Compound  Symmetry  Case  Theory  Remark  Calculated max. energy gap near EF [eV]  Calculated E_LUMO − E_HOMO [eV]  experiment
GaO3Sc  #161  -  PBEsol  -  3.917  3.917  -
Y2ScIn3N6  C2  C substituting for N (site 3 of 3), 5.56% C  r²SCAN  -  1.028  0.000  -
ordered In0.5Ga0.5P0.75As0.25  #6  -  PBEsol  -  0.557  0.557  -
ordered Mo0.25W0.75S2  #44  neutral S vacancy (V_S) (site 4 of 4), simulation box of 24 atoms  GFN1-xTB (tight binding)  -  0.485  0.485  Mo0.25W0.75S2 (alloy, P63/mmc): optical gap = 1.9 eV (1 layer, reflectance contrast at room temperature)
ordered In0.2Ga0.2Al0.6As  #160  Zn substitutional on In (Zn_In), 1 out of 4  PBE  doubtful: the moment doesn't fit the electron count, so bands are partly filled on this k-mesh  0.378  0.000  -
Pb2ScTaO6  Amm2  neutral Ta-on-Pb antisite, 30-atom cell  PBE  -  1.348  0.000  -
ordered Ge0.7Si0.3  #8  -  PBE  -  0.208  0.208  -
ordered Hf0.75Zr0.25O2  #1  neutral O vacancy (V_O) (site 1 of 8), simulation box of 36 atoms  PBE  -  2.754  1.016  -